DFT results

We ran PBEsol+D3 on orthorhombic Zn₅HgSe₆ (C222, no. 21) and found that its calculated energy band gap is 0.88 eV.

In experiments on TiO2 (rutile, P42/mnm), the bulk modulus is 217.1 GPa (adiabatic). When TiO₂(B) is calculated with DFT-PBEsol, the bulk modulus B0 is 194 GPa.

We ran DD-RSH-CAM on rhombohedral CdCN₂ (R3̄m, no. 166) and found that its calculated energy band gap is 4.43 eV.

When rhombohedral HfLa₂MgO₆ (R3̄, no. 148) is calculated with r²SCAN+D3(BJ)-ATM, the electron effective mass is 2.49 mₑ.

We ran DFT-HSE06 on Y2CoNiB2N2 (P-4m2) and found that its density of states N(E) averaged over approximately EF ± 0.2 eV is 0.310 states/eV per atom.

Experimentally, Cu3As (P-3c1) has a volume of 13.48 Å³/atom (diffraction). When Cu3As (P6322) is calculated with MACE-MPA-0 (machine-learned potential), the volume is 15.3 Å³/atom.

We ran DFT-r2SCAN on orthorhombic Au₅Ta (Cmmm, no. 65) and found that its formation energy from the elements is 0.07 eV per atom.

We ran DFT-HSE06 on orthorhombic SnNi₅ (Cmmm, no. 65) and found that its calculated energy band gap is 0.00 eV.